Calculated properties

Within PBEsol, CuGaO2 (R3m) (remark: without LO-TO splitting) is found to have a maximum zone-center phonon frequency (no LO-TO splitting) of 552 cm⁻¹. Experimentally, CuGaO2 (rhombohedral delafossite, R-3m) has a highest zone-centre phonon of 729 cm⁻¹ (Raman spectroscopy).

SnTiTe4 (P-3m1) was studied in rev-vdW-DF2, where its volume equals 29.5 Å3/atom.

Within PET-OMat-S (machine-learned potential), In3Sc2AlN6 (P31m) is found to have a frequency of the lowest Γ-point optical mode (negative values denote imaginary frequencies) of 124.5 cm⁻¹.

CdGa2O4 (I-4) was studied in PBEsol, where its incompressibility equals 80 GPa.

TeO2 (P43212) was studied in PET-OMAD-S (machine-learned potential), where its Voigt–Reuss–Hill shear modulus equals 31.64 GPa, its E_VRH equals 79.43 GPa, its elastic stiffness constant C11 equals 62.93 GPa, its elastic stiffness constant C12 equals 47.52 GPa, its elastic stiffness constant C13 equals 33.23 GPa and its elastic stiffness constant C33 equals 153.7 GPa. As measured, TeO2 (P43212) has a shear modulus of 20.4 GPa (paratellurite, 298 K, isotropic average), a Young's modulus of 45 GPa, a C11 of 55.7 GPa (single crystal), a C12 of 48.6 GPa, a C13 of 24.7 GPa (single crystal, resonant ultrasound down to 10 K) and a C33 of 108.5 GPa (paratellurite, 298 K).

TiO2-II (+1% uniaxial strain along [010]) was studied in GFN1-xTB (tight binding) (remark: doubtful), where its me* equals 4.62 m_0. As measured, unstrained TiO2 (anatase, I41/amd) has an electron mass of 1 m_e (smallest effective mass, slightly oxygen-deficient).

ordered In0.25Sc0.75N (Pmm2) was studied in LDA, where its volume equals 13.2 Å3/atom.

ordered Sb2Se1.5Te1.5 (Pm) was studied in PET-OMAD-S+D3(BJ) (machine-learned potential), where its volume equals 27.2 Å3/atom.

La2TiO5 (Pnma) was studied in LDA, where its computed band gap equals 3.31 eV.

L12 Pt3Fe (Pm-3m) was studied in optB86b-vdW (remark: not the ground state), where its elastic stiffness constant C12 equals 200.3 GPa, its elastic stiffness constant C44 equals 104.0 GPa, its largest atomic spin magnetic moment equals 3.204 Bohr magnetons, its Poisson's ratio (Hill) equals 0.345, its longitudinal wave speed cL in a polycrystal equals 4.397 km s⁻¹ and its transverse sound velocity vt of the polycrystalline aggregate equals 2.140 km s⁻¹. As measured, it has an ordered moment of 3.3 μB (Cu3Au type, for Fe, atomically ordered, neutron diffraction).

Within PBE, δ-VN is found to have a ρ of 6.125 g cm⁻³, an average nearest-neighbor distance of 2.065 Å, a lattice parameter along the a axis of 4.130 Å and a mean bond length between the V site and its 6 nearest neighbours of 2.065 Å. When VN (Fm-3m) is measured, the density is 6.102 g/cm³ (NaCl type, X-ray density) and a = 4.17 Å (NaCl type).

Within mBJ, InScAl2O6 (I-42m) is found to have a mh* (harmonic average over directions) of 1.323 m_0.

Within WC, ordered Na0.5Li0.5S (P3m1) is found to have a mh* (harmonic average over directions) of 1.427 m_0.

Within r2SCAN+D4, RbAsF6 (R-3) is found to have a computed minimum direct energy gap of 6.687 eV.

Ga2AlSb3 (C2/m) was studied in LDA, where its mean density of states in a window of roughly ±0.2 eV centred on EF equals 0.363 states/eV per atom.

MgAl2O4 (Imma) (-1.2% biaxial strain in the (010) plane) was studied in rigid-ion Morse (force field) (remark: without LO-TO splitting), where its maximum zone-center phonon frequency (no LO-TO splitting) equals 892 cm⁻¹. In experiments on unstrained MgAl2O4 (cubic spinel, Fd-3m), the highest zone-centre phonon is 768 cm⁻¹ (single crystal, confocal Raman).

Ba3SnS4 (Pm-3m) was studied in MACE-MPA-0 (machine-learned potential), where its enthalpy of formation equals -1.62 eV atom⁻¹.

cubic SrTiO3 (Pm-3m) (+1.5% uniaxial strain along [111]) was studied in rev-vdW-DF2, where its volume equals 12.2 Å3/atom. As measured, unstrained SrTiO3 (Pm-3m) has a volume of 11.91 Å³/atom (diffraction).

Sc3Ga2AlN6 (Cm) was studied in PBE, where its me* equals 0.32 m_0.

Within SevenNet-0 (machine-learned potential), Cs4AsF (R-3m) (remark: doubtful: it relaxed to a cell whose proportions differ from the given one's by over 8%) is found to have an incompressibility of 25 GPa.

Si3Ge2Sn (P3m1) (+1.5% uniaxial strain along [1-100]) was studied in LDA, where its strain-induced change in total energy equals 1.541 meV/atom and its uniaxial stress (+ tensile, − compressive) equals 1.732 GPa.

SnSb2P2I2 (R3m) was studied in LDA, where its enthalpy of formation equals -0.06 eV atom⁻¹.

wurtzite BP (P63mc) (at 10 GPa) was studied in HSE06@PBE, where its computed minimum direct energy gap equals 3.619 eV. Experimentally, BP (F-43m) has a smallest direct gap of 4.25 eV (film, photo- and electroreflectance).

Sr2HfSnO6 (I4/m) was studied in PBE, where its computed band gap equals 4.54 eV.

Ge3C (P-4m2) was studied in GFN1-xTB (tight binding), where its volume equals 18.3 Å3/atom.

Within PBE, TiSi2C3 (I-4m2) (+1% biaxial strain in the (001) plane) is found to have a strain-induced change in total energy of 2.326 meV/atom and an average in-plane normal stress (+ tensile, − compressive) of 3.224 GPa.

CoNiAl2 (P21) (at 3 GPa) was studied in PBEsol, where its mean density of states in a window of roughly ±0.2 eV centred on EF equals 0.756 states/eV per atom.

Pt4B3 (C2/c) was studied in PET-OMat-S (machine-learned potential), where its volume equals 12.3 Å3/atom.

Within GFN1-xTB (tight binding), alpha-Si3N4 (-1.5% uniaxial strain along [0001]) is found to have a volume of 11.4 Å3/atom. Measurements on unstrained Si3N4 (P31c) find a volume of 10.49 Å³/atom (diffraction).

Within GFN1-xTB (tight binding), Al3P2As (P3m1) (on the lattice of Ga3P2As) is found to have a frequency of the lowest Γ-point optical mode (negative values denote imaginary frequencies) of 66.17 cm⁻¹.

MgZnSiO4 (Imma) was studied in MACE-MPA-0 (machine-learned potential), where its Voigt–Reuss–Hill shear modulus equals 87.68 GPa, its E_VRH equals 224.0 GPa, its Poisson's ratio (Hill) equals 0.277, its longitudinal wave speed cL in a polycrystal equals 8.104 km s⁻¹, its transverse sound velocity vt of the polycrystalline aggregate equals 4.497 km s⁻¹ and its Debye temperature derived from elastic moduli equals 693.5 K.

Co3PdPt3 (R3) (on the lattice of Co3PdNi3) was studied in PBEsol, where its magnetization M equals 0.81 μ_B/atom.